Simulation summary

Fe1 O6 Sr2 W1 [Fm-3m], ferromagnetic by HSE12s (remark: doubtful: the run may have ended in a false, metastable or unconverged electronic or spin state) => maximum atom-resolved spin moment 0.000 μ_B [expt.: Fe1 O6 Sr2 W1 (P21/c): ordered moment = 3.86 μB (for Fe, 10 K, neutron powder diffraction)]
ordered MoSe<sub>1.5</sub>Te<sub>0.5</sub> [P3m1] by rev-vdW-DF2 => calculated E<sub>g</sub> 0.66 eV [expt.: MoSe1.5Te0.5 (alloy, P63/mmc): optical gap = 1.42 eV (1 layer, photoluminescence peak)]
Ag2 Al1 Cl6 Na1 [R3], at a pressure of 6 GPa by r2SCAN meta-GGA (remark: doubtful) => reciprocal of the direction-averaged inverse hole effective mass 4.238 m_e
Nb3 Ru4 Sn1 [R-3m] by PET-MAD-S 1.6 (machine-learned potential) => lowest zone-centre optic mode frequency (negative when imaginary) 89.01 cm⁻¹
YHfNO2 [I212121] by DSH => calculated smallest direct gap 4.743 eV
F2 H18 N2 Pd1 Sn6 [C2/m], at a pressure of 1.5 GPa by GW (G0W0@PBE) => calculated smallest direct gap 3.619 eV
Au2 Nb3 V1 [C2/m] by HSE06 hybrid DFT => calculated E<sub>g</sub> 0.00 eV
Ag1 Pt7 [Fm-3m] by r2SCAN meta-GGA (remark: doubtful) => density of states N(E) averaged over approximately E<sub>F</sub> ± 0.2 eV 1.231 states/eV per atom
Al3 Co8 Fe4 Si1 [Pm-3m] by DFT (PBEsol) => calculated E<sub>g</sub> 0.00 eV
Ba4CoAu [C2/m] by r2SCAN meta-GGA => Hill shear modulus 4.78 GPa, Hill-averaged Young's modulus 12.69 GPa, Poisson's ratio (Hill) 0.327, longitudinal acoustic velocity (polycrystalline average) 1.948 km/s, transverse sound velocity v<sub>t</sub> of the polycrystalline aggregate 0.987 km/s, Debye temperature from elastic constants 92.33 K
Hf1 La1 O6 P1 [P312] by SCAN => calculated E<sub>g</sub> 3.84 eV
AgCu3Au3In [P-6m2], at 9 GPa by r2SCAN meta-GGA => average volume per atom 15.0 Å³/atom